Calculated properties

titanium orthosilicate in #216 / rigid-ion Morse (force field) / B0: 109 GPa
Ge5Si7 in Pmm2 / GFN1-xTB (tight binding) / B0: 78 GPa
indium aluminum antimonide InAl2Sb3 in #156 / GGA-PBEsol / B0: 51 GPa
hafnium tantalum molybdenum carbide HfTaMoC3 in #12 / PET-MAD-S 1.6 (machine-learned potential) / B0: 277 GPa
Pd3Fe intermetallic in #12 / EAM (force field) / B0: 195 GPa; vs lab value: Pd3Fe (atomically ordered cubic (Cu3Au type), Pm-3m): bulk modulus 188 GPa (single crystal, high-pressure single-crystal neutron diffraction)
AlIn7P6Sb2 in #6 / PET-OMat-S (machine-learned potential) / B0: 52 GPa
1T-SnSe2 in P-3m1 / LDA / B0: 44 GPa
CoCu2Pd3In6 intermetallic in #10 / PET-OMat-S (machine-learned potential) / B0: 89 GPa
arsenic monoselenide in #225, with the lattice vectors of AsTe / MACE-MPA-0 (machine-learned potential) / B0: 30 GPa
caesium selenide in #194 / GGA-PBEsol / B0: 16 GPa
PbGeF8 in C2/m / PET-MAD-S 1.6+D3(BJ) (machine-learned potential) / B0: 46 GPa
antifluorite Mg2Ge in Fm-3m / MS2 / B0: 55 GPa; vs lab value: bulk modulus 54.6 GPa (single crystal, from measured single-crystal elastic constants)